Crystal & Symmetry & System & observed & Functional & Remark & Result \\
\hline
MnCs2F2Cl4 & I4/mmm & - & - & hybrid DFT (HSE06) & - & volume 29.2 Å³ per atom \\
ordered In0.4Ga0.2Al0.4As & I-4m2 & - & - & DFT (PBEsol) & without LO-TO splitting & top zone-centre optical mode 364 cm-1 \\
Ti2PbMgO6 & Pmm2 & - & - & PET-OMat-S (machine-learned potential) & - & lowest optical-branch frequency at the BZ center (negative for an imaginary mode) 67.48 cm-1 \\
BSi2As & I-42d & +1.5% biaxial strain parallel to (001) & - & DFT (PBEsol) & - & volume 16.5 Å³ per atom \\
GaPd2Mg & Fm-3m & - & - & r2SCAN-L & - & formation enthalpy -0.66 eV/atom \\
GaAlTeS & P3m1 & - & - & rev-vdW-DF2 & - & bulk modulus B_0 28 GPa \\
ordered Sc0.5Al0.5N & R3m & - & - & DFT (r2SCAN) & - & formation enthalpy -1.63 eV/atom \\
La3Zn2Al & P4/mmm & - & - & optB88-vdW & - & N(E) within ~0.2 eV of E_F 1.021 states/eV per atom \\
Ta4CO3 & Pm-3m & - & - & hybrid DFT (HSE06) & doubtful: it includes the strain energy of another functional's geometry & formation enthalpy -0.86 eV/atom \\
CoSi2 & I4/mcm & under 6 GPa & - & hybrid DFT (HSE06) & - & lowest optical-branch frequency at the BZ center (negative for an imaginary mode) 205.6 cm-1 \\
NbTa5C3 & P3m1 & - & - & PBEsol+DMFT & - & maximum PM-phase persistent d-shell moment 0.037 Bohr magnetons; largest instantaneous d-shell magnetic moment 1.679 Bohr magnetons; quasiparticle mass enhancement factor m*/m_b 1.015 \\
ordered Al0.5In0.5SiS3 & Cm & - & - & DFT-LDA & - & maximum phonon frequency at Γ (simulation cell) 585.2 cm-1 \\
ZnCd2Mg3S6 & P3m1 & - & - & DFT (PBEsol) & - & formation enthalpy -1.05 eV/atom \\
CrB-type ZrSi & - & - & volume 17.49 Å³/atom (diffraction) & DFT-LDA & - & volume 17.0 Å³ per atom \\
ZnSr2O2I2 & C2/m & - & - & DFT-LDA & doubtful: it includes the strain energy of another functional's geometry & formation enthalpy -2.29 eV/atom \\
PtCu2Al & F-43m & - & - & DFT-LDA & - & N(E) within ~0.2 eV of E_F 0.314 states/eV per atom; Fermi-surface average of v_F 10.27 10⁵ m/s \\
SnInNb4Hf4 & Cmmm & - & - & PET-OMat-S (machine-learned potential) & - & isotropic shear modulus μ (Hill approximation) 41.44 GPa; Young's modulus (Voigt–Reuss–Hill average) 111.7 GPa; VRH Poisson's ratio 0.348; polycrystalline P-wave velocity 4.074 km s⁻¹; speed of sound (shear waves, polycrystal) 1.967 km s⁻¹; elastic Debye temperature θ_D 240.7 K \\
WNb2B6 & R-3m & - & - & PET-OMAD-S (machine-learned potential) & - & formation enthalpy -0.57 eV/atom \\
ordered Sn0.2Si0.8C & I-4m2 & - & - & DFT (r2SCAN) & - & C33 360.9 GPa; C44 207.2 GPa; VRH Poisson's ratio 0.179; Vickers hardness H_V from an empirical formula 25.41 GPa; polycrystalline P-wave velocity 10.04 km s⁻¹; speed of sound (shear waves, polycrystal) 6.283 km s⁻¹ \\
K2TlCl3 & Immm & +0.5% biaxial strain in the (100) plane & - & DFT (r2SCAN) & - & lowest optical-branch frequency at the BZ center (negative for an imaginary mode) 45.56 cm-1 \\
Ba2CaWO6 & C2/m & +2% uniaxial strain along [001] & unstrained Ba2CaWO6 (I4/m): band gap 3.6 eV (powder, diffuse reflectance) & hybrid DFT (HSE06) & - & calculated bandgap energy 4.33 eV \\
ordered Cs0.5Li0.5I & Immm & - & - & AK13 & - & electron band mass 0.83 mₑ \\
MgAgBO3 & P-1 & - & - & DFT (PBEsol) & - & volume 10.9 Å³ per atom \\
ordered Mg0.75Zn0.25Te & P-43m & +4.5% biaxial strain parallel to (111) & - & DFT (PBEsol) & - & static k value 9.6 \\
PbAs2Te4 & R-3m & using the GeAs2Te4 cell parameters & - & hybrid DFT (HSE06) & - & calculated minimum vertical band gap 0.795 eV \\
In2KBr3 & Immm & - & - & DFT (PBEsol) & - & average high-frequency dielectric constant 5.042; directionally averaged long-wavelength refractive index 2.245 \\
GaNaO2 & R-3m & biaxially strained by +3% in the (0001) plane, cell otherwise fixed & - & hybrid DFT (HSE06) & - & calculated minimum vertical band gap 4.704 eV; strain energy 21.77 meV/atom; average in-plane normal stress (+ tensile, − compressive) 10.65 GPa \\
ZnAg3CuHf & R3m & - & - & N12 & - & volume 16.8 Å³ per atom \\
CaCu2GeS2Te2 & Fmm2 & - & - & GW (G₀W₀@HSE06) & - & calculated minimum vertical band gap 1.961 eV \\
AlHg2CuS4 & I-4 & - & - & GW (G₀W₀@HSE06) & - & calculated minimum vertical band gap 1.157 eV \\
PtAuMoTa & Pmmm & - & - & DFT (r2SCAN) & - & crystallographic density D_x 17.24 g/cc; nearest-neighbor distance averaged over all atoms 2.761 Å; cell length a 3.852 Å; unit-cell edge length b 3.957 Å; unit-cell parameter c 4.227 Å; avg. NN distance at the Au site (12 neighbors) 2.839 Å \\
Al3BN2P2 & P-4m2 & - & - & DFT (PBEsol) & - & isotropic shear modulus μ (Hill approximation) 88.84 GPa; Young's modulus (Voigt–Reuss–Hill average) 222.8 GPa; C11 284.9 GPa; C12 51.67 GPa; C13 119.3 GPa \\